First-principles data

Co3AlF12 [Im-3m] by PBE+U -> net moment 0.75 μB per atom
VIrSi2 [Pmc21] by MACE-MPA-0 (machine-learned potential) -> energy of formation -0.37 eV per atom
TaTiO4 [Cmmm] by revPBE -> volume 11.6 Å³ per atom
MnSbS3 [No. 148], -2.4% biaxial strain in the (0001) plane by r2SCAN+rVV10 -> net moment 0.00 μB per atom
Ti2LaLiO6 [No. 25] by LDA+U -> calculated smallest direct gap 2.417 eV
ordered In0.5Al0.5P0.75As0.25 [No. 160], -3.6% biaxial strain in the (0001) plane by GGA-PBE -> hole mass (harmonic mean over directions) 0.234 m_e, energy relative to the unstrained cell 30.47 meV/atom, mean in-plane stress, positive in tension -5.844 GPa
dipotassium tritelluride (K2Te3) [No. 62] by PBE0 -> calculated smallest direct gap 2.274 eV
HfNbCSi [R3m] by GGA-PBE -> volume 14.9 Å³ per atom
ordered InP0.5Sb0.5 [No. 160] by GGA-PBE -> energy of formation -0.12 eV per atom
ordered GaP0.875As0.125 [No. 216], +0.75% biaxial strain in the (111) plane by GGA-PBE -> lattice constant a 11.11 Å, density 4.116 g/cm³, mean distance to the nearest neighbour 2.393 Å, shortest distance from Ga to its first shell of neighbours 2.382 Å, longest distance from Ga to its first shell of neighbours 2.455 Å
TiWS2Se2 [No. 156], at 1.5 GPa by GGA-PBE -> density of states within about 0.2 eV of the Fermi level 0.314 states/eV per atom
WC-type molybdenum monophosphide, +2.4% biaxial strain in the (0001) plane, other dimensions held by PET-OMat-S (machine-learned potential) -> lowest optical phonon at the zone centre (negative if imaginary) 333.3 cm⁻¹
Pb2SnSe3 [Pmmm] by GGA-PBEsol -> lattice constant a 3.672 Å, lattice constant b 7.352 Å, lattice constant c 11.03 Å, density 8.587 g/cm³, mean distance to the nearest neighbour 3.159 Å, shortest distance from Pb to its first shell of neighbours 3.166 Å
AlAg [R-3m] by GGA-PBEsol -> volume 16.5 Å³ per atom
ordered Sc0.5In0.5N [No. 166], at 8 GPa by HSEsol -> calculated smallest direct gap 3.814 eV
scheelite-type zirconium(IV) silicate, -2% biaxial strain in the (100) plane by GGA-PBEsol -> hole mass (harmonic mean over directions) 1.290 m_e, energy relative to the unstrained cell 10.60 meV/atom, mean in-plane stress, positive in tension -8.552 GPa
IrCuAl6 [P-6m2] by optB88-vdW -> lowest optical phonon at the zone centre (negative if imaginary) -68.02 cm⁻¹
HgPSe3 [No. 12] by PET-MAD-S 1.6+D3(BJ) (machine-learned potential) -> volume 25.3 Å³ per atom [observed: HgPSe3 (C2/c): volume = 25.06 Å³/atom (diffraction)]
NaAsS2 [No. 166], at 4.5 GPa by GW (G0W0@PBE) -> calculated smallest direct gap 2.260 eV [observed: NaAsS2 (P21/c) at ambient pressure: band gap = 2.23 eV]
chromic chloride (CrCl3), 2D slab by GGA-PBEsol (remark: without LO-TO splitting) -> top optical phonon 383 cm⁻¹
Fe2LaAsN [No. 63] by GGA-PBEsol -> lattice constant a 3.829 Å, lattice constant b 10.70 Å, lattice constant c 6.826 Å, density 8.067 g/cm³, mean distance to the nearest neighbour 2.060 Å, shortest distance from As to its first shell of neighbours 2.407 Å [observed: a = 3.799, b = 11.115, c = 7.187 Å (300 K, powder X-ray diffraction, on the paper's own axes)]
Zr3Si3N8 [No. 5] by PET-OMAD-S+D3(BJ) (machine-learned potential) -> volume 11.5 Å³ per atom
TiLiPO5 [No. 62] by LDA -> lattice constant a 7.257 Å, lattice constant b 6.338 Å, lattice constant c 7.143 Å, density 3.352 g/cm³, mean distance to the nearest neighbour 1.636 Å [observed: a = 7.401, b = 6.375, c = 7.235 Å (diffraction, on the paper's own axes)]
Ce [Fm-3m], started as fcc by GGA-PBEsol -> volume 24.1 Å³ per atom [observed: Ce (P63/mmc): volume = 34.38 Å³/atom (diffraction)]